non-SCC DFTB (tight binding) run on alpha-quartz silica [P3221], +2.4% biaxial strain parallel to (0001) finished: mean atomic volume = 13 Å^3/atom [observed: unstrained SiO2 (P3221): volume = 12.56 Å³/atom (298 K, diffraction)]
DFT-PBE run on cubic CsRbHfI6 [F-43m] finished: mean atomic volume = 47 Å^3/atom
rVV10 run on hexagonal zinc germanium nitride [P-6m2] finished: mean atomic volume = 14 Å^3/atom [observed: ZnGeN2 (Pna21): volume = 11.40 Å³/atom (diffraction)]
PET-MAD-S 1.6 (machine-learned potential) run on orthorhombic Ti2Nb3Mo3 [Pmm2], -1.2% biaxial strain parallel to (010) finished: mean atomic volume = 17 Å^3/atom
PET-OMat-S (machine-learned potential) run on tetragonal TaCrC2 [P4/mmm] finished: mean atomic volume = 10 Å^3/atom
PET-OMAD-S (machine-learned potential) run on orthorhombic Ag3CuAl8 [C222] finished: mean atomic volume = 17 Å^3/atom
PW91 run on simple cubic germanium [Pm-3m] finished: mean atomic volume = 20 Å^3/atom [observed: Ge (Fd-3m): volume = 22.64 Å³/atom (298 K, diffraction)]
MACE-MPA-0 (machine-learned potential) run on orthorhombic ordered Hf0.5Ti0.5Te2 [Cmmm] finished: mean atomic volume = 31 Å^3/atom